At the GGA-PBEsol level, a nanosheet of V3Se4S2 shows a mean distance to the nearest neighbour of 2.384 Å, a height between the outermost atoms of 3.205 Å, a lattice constant a of 5.576 Å, a lattice constant b of 9.662 Å and a mean distance from the V site to its 6 nearest neighbours of 2.420 Å.
At the SevenNet-l3i5 (machine-learned potential) level, Sc2GaN3 (No. 164) shows a formation energy of -1.31 eV per atom.
According to GGA-PBEsol, a nanosheet of W3S4Se2 (-3% uniaxial strain along the shortest lattice vector) (remark: doubtful) has an electron affinity of 3.43 eV.
According to GGA-PBEsol, iron platinum (No. 221) (remark: not the ground state) has a volume of 13.6 Å³ per atom. Measurements on FePt (P4/mmm) find a volume of 13.80 Å³/atom (diffraction).